Simulation summary

According to DFT-LDA, Pd5SnSe2 (space group I4/mmm) (remark: doubtful: it includes the strain energy of another functional's geometry) has a formation energy of -0.42 eV/atom. At the DFT (PBEsol) level, hexagonal K₃P (space group P6₃/mmc) shows a formation energy of -0.22 eV/atom. At the r2SCAN meta-GGA level, MgMnBi2S4Cl2 (space group C2/m) (remark: not the ground state) shows a theoretical widest gap near the Fermi level of 1.582 eV and a theoretical gap between filled and empty levels of 1.582 eV. At the r2SCAN meta-GGA level, a cadmium-on-gold substitution in monoclinic TiAu₄ (space group C2/m) (1 in 24) shows a substitution energy of 0.41 eV. At the HSE06 hybrid DFT level, RbInS2 (space group R-3m) shows a volume of 25.3 Å³/atom. As measured, RbInS2 (C2/c) has a volume of 29.33 Å³/atom (diffraction). At the r2SCAN+rVV10 level, orthorhombic CsPb₂Cl₅ (space group Immm) shows a formation energy of -1.69 eV/atom. According to DFT (PBEsol), rhombohedral CoNi (space group R3̄m) has a density of states within about 0.4 eV of the Fermi level of 1.205 states/eV per atom, a spin polarisation near the Fermi level of -59.15 % and a largest spin moment on one atom of 1.639 μB. In experiments on CoNi (alloy, Fm-3m), the ordered moment is 1.8 μB (for Co, neutron diffuse scattering). At the r2SCAN meta-GGA level, orthorhombic VSnS₄ (space group Imma) shows a lattice constant a of 6.686 Å, a lattice constant b of 7.458 Å and a lattice constant c of 10.27 Å.